Calculated properties

antimony triselenide (Sb2Se3), isolated sheet | HSE06@PBE | E_vac − E_VBM: 5.48 eV
TaVO5 (space group Cmmm), P = 3 GPa | CHGNet 0.3.0 (machine-learned potential) | atomic volume: 17.3 Å³/atom [experiment: TaVO5 (Pnma) at ambient pressure: volume = 16.19 Å³/atom (diffraction)]